DFT results

formula & symmetry & case & measured & method & remark & result \\
\hline
MgSnO2 & Pm & neutral interstitial Sn (Sn_i), 24-atom supercell & - & r²SCAN+D3(BJ) & - & maximum displacement of a host atom from its unrelaxed position 0.449 Å \\
Al3InP2Sb2 & Cm & (010) surface, 8.4 Å film & - & HSEsol & - & ionisation energy 5.7 eV \\
SrMg2FeH8 & P-3m1 & - & a = 4.517, c = 6.581 Å (powder X-ray diffraction) & DFT-PBE & - & unit-cell parameter a 4.493 Å; c 6.581 Å; density ρ 2.889 g/cm^3; avg. NN distance r_NN 1.776 Å; shortest interatomic contact 1.570 Å \\
NaLiSr6Ir2O12 & R32 & - & - & DFT-PBEsol & - & net magnetic moment μ 0.2 μB/atom \\
WMo & P4/mmm & (110) surface, 9.0 Å film & - & WC & doubtful: it includes the strain energy of another functional's geometry & surface energy per unit area 3.5 J m⁻² \\
GeSi2O6 & C2 & neutral Ge vacancy, 36-atom cell & - & DFT-PBEsol & doubtful & largest local spin magnetic moment μ_spin 0.538 Bohr magnetons \\
VSnS4 & P2/m & sheet, 3-layer stack & - & PBE+D3(BJ) & - & energy of cleavage 0.4 J m⁻² \\
Zn5S4Se & I-4 & - & - & DFT-PBE & - & calculated widest DOS gap near the Fermi level E_F 1.812 eV; calculated HOMO-LUMO energy gap ΔE_HL 1.812 eV \\
α-cristobalite-like CO2 & - & (001) slab, 4.2-Å-thick slab & - & PBE+D4 & doubtful: it includes the strain energy of another functional's geometry & surface energy per unit area -0.4 J m⁻² \\
Ge3Si3N8 & Pm & substitutional O on the N site (O_N) (site 8 of 8), O doping level: 6.25% & - & DFT-PBEsol & - & calculated widest DOS gap near the Fermi level E_F 1.994 eV; calculated HOMO-LUMO energy gap ΔE_HL 0.000 eV \\
MoSi3C4 & P3m1 & - & - & DFT-PBE & doubtful: the average over energy may be far from the value at the Fermi level itself, and can even change the other way & D(E) averaged from about 0.4 eV below to about 0.4 eV above E_F 0.240 states/eV per atom \\
Ge7Si & Cmm2 & neutral Ge vacancy (site 4 of 5), 32-atom cell, Ge-rich & - & DFT-PBEsol & - & energy of formation 2.3 eV \\
millerite (NiS) & R3m & (11-20) surface, 18.8 Å film & - & DFT-r2SCAN & - & vacuum work function 5.5 eV \\
SnMoS4 & P-6m2 & neutral S-on-Sn antisite defect (S_Sn), 24-atom supercell at +2.4% (0001) epitaxial strain & - & PBE+D2 & - & calculated HOMO-LUMO energy gap ΔE_HL 0.000 eV \\
CaCd3 & Pm-3m & neutral interstitial Ca (Ca_i), 32-atom host supercell, Cd-rich regime & - & DFT-PBE & doubtful: it includes the strain energy of another functional's geometry & energy of formation 0.0 eV \\
stishovite (SiO2) & P42/mnm & (110) surface, 6.0 Å film & SiO2 (phase not stated): mean surface energy 0.287 J/m² & PBE+D3(BJ) & doubtful: it includes the strain energy of another functional's geometry & surface energy per unit area 1.2 J m⁻² \\
InGa2Al3N6 & Cm & - & - & SCAN & - & electron effective mass m* 0.22 m₀ \\
ZrPtSi2 & Pmn2_1 & (100) slab, 8.1-Å-thick slab & - & DFT (LDA) & - & D(E) averaged from about 0.2 eV below to about 0.2 eV above E_F 0.372 states/eV per atom \\
Ge2PBr & - & substitutional Te on the Br site (Te_Br) in a sheet, substitution level 1/8 & - & DFT-PBE & doubtful: the moment doesn't fit the electron count, so bands are partly filled on this k-mesh & net spin magnetisation per cell 0.768 Bohr magnetons; largest local spin magnetic moment μ_spin 0.085 Bohr magnetons \\
rutile-type PdF2 & - & - & - & DFT (LDA) & - & D(E) averaged from about 0.2 eV below to about 0.2 eV above E_F 0.770 states/eV per atom \\
wurtzite MgSe & P6_3mc & (11-20) slab, 6.3-Å-thick slab & - & revTPSS & - & CBM depth below vacuum 3.0 eV \\
Pd2Ni2GeSi3 & Pm & neutral interstitial Ge (Ge_i), 32-atom supercell & - & DFT-r2SCAN & - & D(E) averaged from about 0.4 eV below to about 0.4 eV above E_F 0.311 states/eV per atom \\
YP & Fm-3m & (001) slab, 11.2-Å-thick slab & - & PBE+SOC & - & D(E) averaged from about 0.2 eV below to about 0.2 eV above E_F 0.083 states/eV per atom \\
AlTaO4 & P2/c & (001) surface, 9.8 Å film & - & DFT-PBEsol & - & CBM depth below vacuum 3.8 eV \\